Simulation summary

* WMoO6 [P4mm, no. 99]: PET-OMAD-S (machine-learned potential) cell volume per atom 13.9 Å3/atom
* Sr2RuSnO6 [C2/m, no. 12]: r2SCAN+rVV10 near-Fermi-level density of states (DOS, window half-width ≈ 0.2 eV) 0.427 states/eV per atom, DOS spin polarization near EF -99.99 %, maximum local spin moment 1.488 μB
* ScGa2AlN4 [Pm], +2% uniaxial strain along [010]: GW (G₀W₀@PBE) theoretical direct gap Eg,dir 3.636 eV
* paraelectric LiNbO3 [R-3c], +1.5% biaxial strain in the (0001) plane: GGA-PBEsol theoretical electronic band gap 2.49 eV; vs experiment: unstrained LiNbO3 (R3c): optical gap = 3.81 eV (optical absorption)
* GaAl3N4 [Pm], Pm order with 42% unlike pairs: HSE06@PBE theoretical electronic band gap 4.71 eV; vs experiment: Al0.75Ga0.25N (alloy, wurtzite, P63mc): band gap = 5.25 eV (film, 300 K, deep-UV photoluminescence)
* BiSbTe3 [Cm], Cm order with 48% unlike pairs: LAK (remark: doubtful: it includes the strain energy of another functional's geometry) formation enthalpy -0.05 eV per atom
* BaZnAsI [Pmm2]: MACE-MPA-0 (machine-learned potential) formation enthalpy -0.84 eV per atom
* AgCu11Al4 [P-4m2]: PBEsol+D3(BJ) theoretical electronic band gap 0.00 eV
* TaMo3C4 [Cmmm, no. 65], lattice parameters set to TaNb3C4 values: vdW-DF-cx near-Fermi-level density of states (DOS, window half-width ≈ 0.2 eV) 0.605 states/eV per atom
* Al4C2Si [R3m, no. 160]: PET-MAD-S 1.6 (machine-learned potential) (remark: without LO-TO splitting) top zone-centre optical mode 826 cm-1
* Li3Ni2SbO6 [C2/m, no. 12]: LDA D_calc 5.529 g/cm³, average nearest-neighbour interatomic distance 2.023 Å, a-axis length 5.107 Å, b-axis length 8.864 Å, unit-cell edge length c 5.009 Å, interaxial angle β in the conventional cell 109.4 deg; vs experiment: a = 5.183, b = 8.968, c = 5.158 Å (powder, X-ray diffraction, on the paper's own axes)
* VCuI2F [P2/m, no. 10]: GGA-PBEsol cell volume per atom 22.9 Å3/atom
* Ni [Fm-3m]: GGA-PBE elastic stiffness constant C12 158.7 GPa, elastic stiffness constant C44 129.9 GPa, maximum local spin moment 0.627 μB, Hill-averaged Poisson ratio 0.295, isotropic aggregate VP 5.996 km/s, vt (polycrystal) 3.235 km/s; vs experiment: C12 = 147 GPa (single crystal, bulk value, ultrasonic), C44 = 118 GPa (fcc, single crystal), ordered moment = 0.62 μB (for Ni, neutron scattering), Poisson's ratio = 0.3 (fcc), longitudinal speed of sound = 5.63 km/s (polycrystal, 293 K), transverse speed of sound = 3080 m/s, or 3.08 km/s (fcc)
* Pb2HfTiO6 [R3m]: PBEsol+U (remark: doubtful: it includes the strain energy of another functional's geometry) ΔE relative to P4/mmm -25.67 meV atom⁻¹
* YSbSe4 [Cmc21, no. 36], at 1.5 GPa: GGA-PBE a-axis length 5.021 Å, b-axis length 18.21 Å, unit-cell edge length c 7.148 Å, D_calc 5.353 g/cm³, average nearest-neighbour interatomic distance 2.734 Å, average distance from the Sb site to its 6 nearest neighbors 2.731 Å
* SiGe [Pmma, no. 51]: PET-OMat-S (machine-learned potential) formation enthalpy 0.02 eV per atom